Benchmark for LiNbF6 (R-3)

Lattice constant c
- calculated, DFT (PBE): 13.74 Å
- calculated, DFT (PBEsol): 13.57 Å
- measured: 13.586 Å (299 K, synchrotron powder XRD)

Lattice constant a
- calculated, DFT (PBE): 5.572 Å
- calculated, DFT (PBEsol): 5.508 Å
- measured: 5.318 Å (299 K, synchrotron powder XRD)